Calculated properties

- Ba2 I3 La1 Te2 [Pbam]: r2SCAN cell volume per atom 41.9 Å^3/atom
- strontium magnesium phosphide (SrMg5P4) [P-3m1]: r²SCAN+rVV10 cell volume per atom 21.1 Å^3/atom
- Ba-Ga-Al compound Ba3Ga2Al3 [P6_3/mmc]: r²SCAN+rVV10 cell volume per atom 27.7 Å^3/atom
- B4 N4 P4 Se3 [Cm]: r2SCAN cell volume per atom 22.2 Å^3/atom
- LiB3N3Br [P-6]: rev-vdW-DF2 cell volume per atom 14.4 Å^3/atom
- F24 Ge2 Sn4 Ti3 [C2]: rev-vdW-DF2 cell volume per atom 15.1 Å^3/atom
- magnesium copper aluminum silicide (Mg3CuAl3Si2) [P3m1]: r2SCAN cell volume per atom 18.7 Å^3/atom
- Cs2HgF4 [I4/mmm]: r2SCAN cell volume per atom 22.5 Å^3/atom
- yttrium indium carbide (Y3InC) [Pm-3m]: r²SCAN+rVV10 cell volume per atom 23.6 Å^3/atom
- HfZr3Fe8 [R3m]: r2SCAN cell volume per atom 14.8 Å^3/atom
- Be2Al2S5 [P1]: r2SCAN cell volume per atom 18.3 Å^3/atom
- LiNb(BO3)2 [R-3]: r2SCAN cell volume per atom 9.8 Å^3/atom
- copper zinc sulfide (Cu3ZnS8) [R-3]: r2SCAN cell volume per atom 16.5 Å^3/atom
- Br1 F4 I1 Sb2 [Pm]: r²SCAN+rVV10 cell volume per atom 23.8 Å^3/atom
- Cs2MgSiO4 [Cmc21]: r2SCAN cell volume per atom 18.8 Å^3/atom
- cesium silver telluride (CsAgTe) [P2_13]: r²SCAN+rVV10 cell volume per atom 36.9 Å^3/atom
- As1 Lu4 Nb3 O16 [P1]: r2SCAN cell volume per atom 11.7 Å^3/atom
- LiReO4 (lithium rhenate(VII)) [Fd-3m]: r2SCAN cell volume per atom 13.6 Å^3/atom [experiment: LiReO4 (P-1): volume = 14.47 Å³/atom (diffraction)]
- Ac1 Li2 S4 Sb1 [C2]: HSE06 cell volume per atom 23.6 Å^3/atom
- Ge2 I2 Po1 [R-3m]: HSE06+D3 cell volume per atom 31.4 Å^3/atom
- olivine NaYGeO4: r2SCAN cell volume per atom 13.8 Å^3/atom
- Ho-Ag-Hg-Zn compound HoAgHgZn [F-43m]: r2SCAN cell volume per atom 20.0 Å^3/atom
- sodium palladium antimonide (NaPd3Sb2) [P6mm]: r2SCAN cell volume per atom 21.0 Å^3/atom
- yttrium iridium germanide (Y3Ir2Ge3) [Cmcm]: r2SCAN cell volume per atom 20.1 Å^3/atom
- BaSnF6 (barium hexafluorostannate) [R-3]: r²SCAN+rVV10 cell volume per atom 14.2 Å^3/atom
- molybdenum technetium aluminum boride (MoTc3Al2B4) [Amm2]: r2SCAN cell volume per atom 10.6 Å^3/atom
- BiTaOF6 [P21]: r2SCAN cell volume per atom 16.0 Å^3/atom
- mercury gallium aluminum telluride (HgGaAlTe4) [I-4]: r²SCAN+rVV10 cell volume per atom 32.0 Å^3/atom
- cesium scandium oxide (CsScO2) [P6_3/mmc]: r²SCAN+rVV10 cell volume per atom 15.9 Å^3/atom
- Sr3Sb2O3Te3 [R3m]: r²SCAN+rVV10 cell volume per atom 26.3 Å^3/atom
- Ta4NiBeH [I222]: r2SCAN cell volume per atom 13.4 Å^3/atom
- NH4OF5 [C2]: optB86b-vdW cell volume per atom 11.3 Å^3/atom